DFT results

Ba₃FeO₄ [P6₃/m, #176] was studied in HSE06, where its volume per atom equals 19.7 Å^3/atom. Cu₂Ga₇Mn₁₁ [P4/mmm, #123] was studied in r²SCAN (remark: the magnetic order is undecided), where its net spin moment equals 0.18 μ_B/atom. Within r²SCAN, Nd2(O2)3 [P6/m] is found to have a volume per atom of 16.0 Å^3/atom. B₂EuF₂O₃ [Pnc2, #30] was studied in r²SCAN+rVV10, where its crystal density equals 5.64 g/cm^3, its energy relative to competing phases equals 48 meV/atom and its atomisation energy per atom equals 6.33 eV/atom. Within r²SCAN+rVV10, BrMo₃Te₆ [P6̄2m, #189] is found to have a net spin moment of 0.00 μ_B/atom. Al₃C₄Hf₂ [P3m1, #156] was studied in r²SCAN, where its volume per atom equals 11.8 Å^3/atom. BiRbS₂ [P6₃/mmc, #194] was studied in r²SCAN, where its heat of formation equals -0.88 eV/atom. O₆SrTeTi [P312, #149] was studied in r²SCAN, where its heat of formation equals -2.46 eV/atom. Within PBE, Ca₂S₅Sc₂ [C2/m, #12] is found to have a heat of formation of -2.03 eV/atom. Cs2SiF6 [Fm-3m] was studied in HSE06, where its calculated electronic band gap equals 9.33 eV. Within r²SCAN+U, Fe5O4(PO4)2 [P-1] is found to have a volume per atom of 10.9 Å^3/atom. Within LDA, CTa [P6₃/mmc, #194] (compare: structure) is found to have a V_0 (LDA) of 10.92 Å^3/atom and an energy of formation ΔE_f (DFT-LDA) of -0.630 eV/atom. As measured, CTa (Fm-3m) has a volume of 11.04 Å³/atom (diffraction). As measured, CTa (phase not stated) has a formation enthalpy of -144.1 kJ/mol (single crystal, 298.15 K, extrapolated to x = 1 from CTa_x data, oxygen bomb calorimetry). CsPd3TlPb4 [P3m1] was studied in r²SCAN, where its net spin moment equals 0.00 μ_B/atom. Zn2B2O5 [P-1] (no spin) was studied in r²SCAN, where its heat of formation equals -2.16 eV/atom. Within r²SCAN+rVV10, Br₇MoTc [Cm, #8] is found to have a heat of formation of -0.61 eV/atom. Within HSE06, Li₆Na₂O₆Pt [R3̄, #148] is found to have a calculated electronic band gap of 3.80 eV. CsCu₃S₂ [P3̄m1, #164] was studied in r²SCAN, where its calculated electronic band gap equals 1.77 eV. Within r²SCAN, CrH₄V [I4₁/amd, #141] is found to have a largest atomic magnetic moment of 2.20 Bohr magnetons, a magnetization of 0.00 T and a magnitude of the spin polarisation P at the Fermi energy of 0.0 %. GaLaLi₂Se₄ [I4̄2m, #121] was studied in PBE, where its calculated electronic band gap equals 1.62 eV. Within r²SCAN, ThMnSi3 [I4mm] is found to have a heat of formation of -0.45 eV/atom. PrScO3 [Pnma] was studied in PBE (remark: 4f levels left out), where its calculated electronic band gap equals 4.32 eV. When it is measured, the band gap is 4.74 eV. MgN₂Zr [P4/mmm, #123] was studied in r²SCAN, where its calculated electronic band gap equals 0.00 eV. Within LDA against the same structure, B₂O₃ [Fdd2, #43] (compare: structure) is found to have a relative energy ΔE_LDA with respect to the trial's reported lower-energy structure of 55 meV/atom. RbMnI3 [Imma] (element: Mn) was studied in r²SCAN+U+V (U and V by linear response), where its maximum local magnetic moment (r2SCAN+U+V) equals 4.68 Bohr magnetons. Within r²SCAN, CaNSc₂Zn [P4/mmm, #123] is found to have a net spin moment of 0.08 μ_B/atom. Cu₆Ge₄Mn₃ [P6/mmm, #191] was studied in r²SCAN, where its largest atomic magnetic moment equals 4.09 Bohr magnetons, its magnetization equals 0.24 T, its magnitude of the spin polarisation P at the Fermi energy equals 10 % and its energy gain of the FM state over the most stable alternative spin configuration equals -107.2 meV per magnetic atom. Within r²SCAN+U, CrNaO₄Ti [P2₁/m, #11] is found to have a volume per atom of 12.1 Å^3/atom. Na2Ga2SnS6 [Fdd2] was studied in r²SCAN+rVV10, where its calculated electronic band gap equals 2.80 eV. Experiment gives it a band gap of 2.29 eV (α, orthorhombic). AuK₃O₃Sn₂ [P3̄m1, #164] was studied in vdW-DF3-opt2, where its net spin moment equals 0.00 μ_B/atom. Within r²SCAN+D4, (C₄H₆ON₃)(HSO₄) [Cc, #9] is found to have a heat of formation of -0.66 eV/atom. Within r²SCAN, Cr₂O₄(OH)·H₂O [P1, #1] is found to have a largest atomic magnetic moment of 2.20 Bohr magnetons, a magnetization of 0.00 T and an energy gain of the FM state over the most stable alternative spin configuration of -13 meV per magnetic atom. Within r²SCAN+rVV10, Br₂Mg₂S [R3̄m, #166] is found to have a heat of formation of -1.70 eV/atom.